crystal, symmetry, system, theory, remark, result, measured
BaLuO6I, P312, +2% biaxial strain in the (0001) plane, TASK, -, computed E_gap 3.8 eV, -
GaPt2Sc, "P4/mmm, No. 123", -, PET-OMAD-S (machine-learned potential), -, polycrystalline shear modulus in the Voigt-Reuss-Hill approximation 43.80 GPa; aggregate Young's modulus Y (VRH) 120.2 GPa; elastic tensor component C11 190.2 GPa; elastic tensor component C12 150.3 GPa; elastic tensor component C13 111.0 GPa; elastic tensor component C33 297.2 GPa, -
rock-salt CdO, -, (001) plane strained biaxially by +2.4%, MS-B86bl, -, cell volume per atom 14 Å³/atom, unstrained CdO (Fm-3m): volume 12.95 Å³/atom (diffraction)
LiGeP, "P3m1, No. 156", -, r2SCAN meta-GGA, -, harmonic mean of the directional hole effective masses 0.524 mₑ, -
pyrite-type PbO2, Pa-3, -, HISS, -, cell volume per atom 12 Å³/atom, PbO2 (P42/mnm): volume 13.88 Å³/atom (diffraction)
Ac2Cs2SeS3, "Pm, No. 6", -, r2SCAN meta-GGA, -, shortest Ac–neighbor distance in the first coordination shell 3.014 Å; d_max from Ac to its first coordination shell 3.138 Å, -
CuAg2GeS4, "I-4, No. 82", -, PET-OMat-S (machine-learned potential), without LO-TO splitting, highest Γ-point phonon frequency 335 1/cm, -
Cu2Ag2Li, "Cmcm, No. 63", -, GGA-PBEsol, -, K_0 101 GPa, -
VMoN, "P3m1, No. 156", -, r2SCAN meta-GGA, -, heat of formation -0.6 eV atom⁻¹, -
Cu5Ag, "P4/mmm, No. 123", -, HSE06 hybrid DFT, -, heat of formation 0.0 eV atom⁻¹, -
Sn3Pb7, "C2/m, No. 12", "(001)-plane biaxial strain: +2%, cell clamped out of plane", HSE06 hybrid DFT, -, computed E_gap 0.0 eV, -
SnInRh, "Ima2, No. 46", -, optB88-vdW, doubtful: it includes the strain energy of another functional's geometry, ΔE_mix vs. I4/mcm RhSn2 and I4/mcm RhIn2 -1.202 meV per atom, -
NiPd3Si2, "P-4m2, No. 115", -, PET-OMat-S (machine-learned potential), -, elastic tensor component C44 42.78 GPa; Hill-averaged Poisson ratio 0.389; longitudinal wave velocity of the polycrystalline aggregate 5.077 km s⁻¹; isotropic aggregate V_S 2.168 km s⁻¹; Debye temperature (elastic) 296.4 K, -
PbBeSb2, "I-42d, No. 122", -, PET-OMAD-S (machine-learned potential), -, wavenumber of the lowest-lying optical phonon at the Brillouin zone centre (negative if imaginary) 43.84 1/cm, -
Ti2Ta4C3, "P31m, No. 157", -, SevenNet-l3i5 (machine-learned potential), doubtful: the cell is unstable against strain in DFT, elastic tensor component C44 71.15 GPa; Hill-averaged Poisson ratio 0.317; longitudinal wave velocity of the polycrystalline aggregate 5.290 km s⁻¹; isotropic aggregate V_S 2.738 km s⁻¹; Debye temperature (elastic) 380.4 K, -
MgSn2, P-62m, -, PET-OMAD-S (machine-learned potential), -, cell volume per atom 24 Å³/atom, -
Au2In2PdSb, R3m, -, PET-OMat-S (machine-learned potential), -, cell volume per atom 24 Å³/atom, -
CrNiCuS4, "I222, No. 23", -, vdW-DF-cx, -, density of states within about 0.4 eV of the Fermi energy 0.558 states/eV per atom; ΔE_mix vs. I-42m Cu2CrS4 and I-42m Ni2CrS4 4.719 meV per atom, -
CuPtMg4Ge2, "P-6m2, No. 187", -, HSE06 hybrid DFT, -, density of states within about 0.2 eV of the Fermi energy 0.258 states/eV per atom, -
Pb6SiO8, "F-43m, No. 216", -, WC, -, CBM effective mass 0.43 mₑ, -
HgZn2Au6Pt3, "Cmm2, No. 35", -, HSE06 hybrid DFT, -, computed E_gap 0.0 eV, -
MgSc2O4, "R3m, No. 160", -, DFT-LDA, doubtful: it includes the strain energy of another functional's geometry, heat of formation -3.6 eV atom⁻¹, -
ZnCaC2N4, "R-3m, No. 166", 1/1 superlattice, OFR2, -, CBM effective mass 0.70 mₑ, -
SnGeSSe3, P3m1, -, r²SCAN+D3(BJ), -, harmonic mean of the directional hole effective masses 0.437 mₑ, -
red ZnP2, -, "+1.5% shear, axes [001] and [100]", r2SCAN meta-GGA, -, computed E_gap 1.6 eV, "unstrained ZnP2 (P41212): band gap 2.22 eV (4.2 K, indirect absorption edge)"
Al6PAs2Sb3, "P3m1, No. 156", (0001) plane strained biaxially by +1.5%, r2SCAN meta-GGA, -, lattice parameter a 4.218 Å; c-axis length 20.47 Å; mass density 3.729 g/cm3; average nearest-neighbor distance 2.520 Å; shortest As–neighbor distance in the first coordination shell 2.473 Å; d_max from As to its first coordination shell 2.550 Å, -
HfTiSe2Te2, P-3m1, -, rev-vdW-DF2, without LO-TO splitting, highest Γ-point phonon frequency 262 1/cm, -
WC-type MoC, -, (0001) plane strained biaxially by -1%, HSE03, -, wavenumber of the lowest-lying optical phonon at the Brillouin zone centre (negative if imaginary) 546.3 1/cm, -
Al2GaP2N, "Imm2, No. 44", -, HSE06 hybrid DFT, -, computed E_gap 1.6 eV, -
Ni2LiGe, "Immm, No. 71", -, PET-OMat-S (machine-learned potential), -, cell volume per atom 11 Å³/atom, -
Ag2Cs3Br, "P4/mmm, No. 123", constrained to the Cs3Ag2I lattice, HSE06 hybrid DFT, -, computed minimum direct band gap 1.362 eV, -
PdRbCsH4, "Pmmm, No. 47", -, N12, doubtful, harmonic mean of the directional hole effective masses 0.897 mₑ, -